Computed values

* β-bismuth oxide, (001) face, slab thickness = 8.3 Å: DFT (PBEsol) calculated Eg (direct) 1.774 eV [experimental value: bulk Bi2O3 (β, tetragonal, P-421c): band gap = 2.58 eV]
* In3P2As [I-4m2], (100) face, slab thickness = 6.3 Å: DFT (PBEsol) surface formation energy 0.7 J/m2
* GaAlO3 [R3c]: HSE06@PBE calculated Eg (direct) 5.383 eV [experimental value: GaAlO3 (alloy, R-3c): band gap = 6.45 eV (film, XPS energy-loss onset)]
* bismuth telluride [R-3m], two-dimensional structure, 2 layers thick: SevenNet-0+D3(BJ) (machine-learned potential) energy of cleavage 0.4 J/m2
* hexagonal La2O2S [P-3m1], neutral S vacancy, 30-atom cell, from the pure elements: MACE-MPA-0 (machine-learned potential) defect formation enthalpy ΔHf 4.6 eV
* cubic boron arsenide, tin incorporated on the arsenic sublattice (SnAs), 1 out of 16: GFN1-xTB (tight binding) calculated largest energy gap near the Fermi level 1.089 eV, calculated energy separation between the highest filled and lowest empty states 0.000 eV [experimental value: undoped BAs (cubic (zinc blende), F-43m): band gap = 1.82 eV (single crystal, 300 K, UV-visible absorption)]
* ordered Hf0.2Zr0.8N [C2/m], neutral zirconium vacancy defect (VZr) (site 1 of 2), calculated in a cell of 30 atoms: vdW-DF-cx density of states within about 0.4 eV of the Fermi energy 0.259 states/eV per atom
* potassium lead tribromide [Amm2]: HSE06@PBE calculated band gap Eg 2.7 eV
* yttrium hexaboride [Pm-3m], neutral carbon interstitial (C_i), calculated in a cell of 28 atoms: DFT (PBEsol) density of states within about 0.4 eV of the Fermi energy 0.116 states/eV per atom
* ordered ZrSi0.5Ge0.5 [Pmn21], (010) face, slab thickness = 14.0 Å: DFT (PBEsol) surface formation energy 2.3 J/m2
* TiVO4 [Cmmm], (100) surface, 6.4 Å film: DFT (PBE) largest on-site spin moment 0.949 μB
* NiAs-type SnCu, (10-10) face, slab thickness = 10.6 Å: PBE+D3(BJ) work function Φ 4.3 eV
* chromium tetraboride [Immm], (110) face, slab thickness = 4.9 Å: DFT (PBEsol) (remark: doubtful) surface formation energy 2.7 J/m2
* ε-dititanium nitride [P42/mnm], (001) face, slab thickness = 6.0 Å: DFT (PBE) work function Φ 3.1 eV
* zinc-blende indium phosphide, neutral phosphorus vacancy defect (VP), calculated in a cell of 32 atoms: PBE+D3 (remark: doubtful) total spin magnetic moment of the cell 0.322 μB, largest on-site spin moment 0.044 μB
* lithium thiogallate [R3m], (11-20) face, slab thickness = 3.6 Å: HSE06@PBE electron affinity χ 3.0 eV